DFT results

crystal  space group  case  theory  calculated band gap [eV]  measured
delta-gallium(II) selenide  -  under +3% shear between [1-100] and [11-20]  rev-vdW-DF2  0.7  GaSe (P63mc): band gap = 2.3 eV (film, 3 layers, 77 K, scanning tunnelling spectroscopy)
trigonal TiMoTaC3  P3m1  under an applied pressure of 12 GPa  HSE06  0.0  -
rhombohedral cesium hexafluorotantalate(V)  R-3m  keeping the RbTaF6 lattice  HSE06  8.5  -
tetragonal Mn2PtPdNi2  P4/mmm  under an applied pressure of 4 GPa  HSE06  0.0  -